β-iron monoboride, -2.4% biaxial strain parallel to (100) / DFT (PBE) / average volume per atom 8 Å3/atom [lab value: unstrained FeB (Pnma): volume 8.23 Å³/atom (300 K, diffraction)]
SnSi<sub>2</sub>Ge<sub>3</sub> in I-4m2 / PET-OMat-S (machine-learned potential) / average volume per atom 24 Å3/atom
InGa3TeSe3 in P3m1, -1.6% biaxial strain in the (0001) plane / PBE+D3(BJ) / average volume per atom 26 Å3/atom
tantalum disilicide (TaSi<sub>2</sub>) in Fm-3m / DFT (PBEsol) / average volume per atom 18 Å3/atom [lab value: TaSi2 (P6422): volume 14.47 Å³/atom (diffraction)]
Ruddlesden-Popper Sr2TiO4 in I4/mmm, at 5 GPa / DFT (PBEsol) / average volume per atom 13 Å3/atom [lab value: Sr2TiO4 (I4/mmm) at ambient pressure: volume 13.58 Å³/atom (diffraction)]
MgLaTiO<sub>4</sub> in I4mm / SevenNet-0 (machine-learned potential) / average volume per atom 13 Å3/atom
Ba<sub>4</sub>Sc<sub>2</sub>Co<sub>2</sub>O<sub>9</sub> in Fmmm / PBE+U / average volume per atom 16 Å3/atom
rorisite (CaFCl) in P4/nmm / AM05 / average volume per atom 17 Å3/atom [lab value: volume 17.23 Å³/atom (diffraction)]
TaNbO<sub>5</sub> in Pm / DFT (PBEsol) / average volume per atom 14 Å3/atom
wurtzite gallium antimonide, +2% biaxial strain parallel to (10-10) / DFT-LDA / average volume per atom 29 Å3/atom
Al<sub>3</sub>B<sub>2</sub>P<sub>3</sub>Sb<sub>2</sub> in R3m, at 4 gigapascals / revPBE / average volume per atom 20 Å3/atom
LiRhSc2 in Fm-3m / DFT (PBEsol) / average volume per atom 17 Å3/atom
BiAlS<sub>3</sub> in R3c / DFT (PBEsol) / average volume per atom 21 Å3/atom
MgCdZn<sub>2</sub>Te<sub>4</sub> in Cm, -0.75% biaxial strain parallel to (001) / PET-OMAD-S (machine-learned potential) / average volume per atom 31 Å3/atom
TiAl2 in Fm-3m / PET-OMat-S (machine-learned potential) / average volume per atom 20 Å3/atom [lab value: TiAl2 (Cmmm): volume 16.09 Å³/atom (diffraction)]
Ba<sub>2</sub>ZrTiO<sub>6</sub> in P4/mmm / DFT (PBEsol) / average volume per atom 14 Å3/atom
Mg<sub>3</sub>CdZn<sub>4</sub>O<sub>8</sub> in Pm / SevenNet-0 (machine-learned potential) / average volume per atom 13 Å3/atom
Ti<sub>8</sub>C<sub>5</sub> in R-3m, at 4 gigapascals / GFN1-xTB (tight binding) / average volume per atom 12 Å3/atom
In4Ga2PSb5 in P3m1 / optB86b-vdW / average volume per atom 32 Å3/atom
BaSrZrHfO<sub>6</sub> in Pmmm / DFT (PBEsol) / average volume per atom 14 Å3/atom
Ge<sub>2</sub>Bi<sub>2</sub>Te<sub>5</sub> in Cm, -0.8% biaxial strain parallel to (001) / DFT-LDA / average volume per atom 31 Å3/atom
ZrTi3O8 in C222, -1% uniaxial strain along [001] / rigid-ion Morse (force field) / average volume per atom 12 Å3/atom
ZrTa<sub>2</sub>C<sub>3</sub> in P-3m1 / r2SCAN meta-GGA / average volume per atom 12 Å3/atom
PbSnSSe in C2 / PET-OMAD-S (machine-learned potential) / average volume per atom 26 Å3/atom
Al<sub>2</sub>S<sub>2</sub>Se in P-3m1 / PBE+D3(BJ) / average volume per atom 22 Å3/atom
CePtGa<sub>3</sub> in I-4m2 / DFT (PBEsol) / average volume per atom 18 Å3/atom
HfZr<sub>3</sub>O<sub>8</sub> in R-3m / MACE-MPA-0 (machine-learned potential) / average volume per atom 11 Å3/atom
La<sub>2</sub>TiMnO<sub>6</sub> in Fm-3m / PET-OMat-S (machine-learned potential) / average volume per atom 13 Å3/atom
GaAl6NAs6 in Cm / AM05 / average volume per atom 21 Å3/atom
Ag<sub>2</sub>In in P6<sub>3</sub>/mmc / SevenNet-0 (machine-learned potential) / average volume per atom 20 Å3/atom
silver nitrate (AgNO<sub>3</sub>) in R3m / r2SCAN meta-GGA / average volume per atom 12 Å3/atom [lab value: AgNO3 (Pbca): volume 12.97 Å³/atom (diffraction)]
HgGeSe2 in P-6m2 / rVV10 / average volume per atom 32 Å3/atom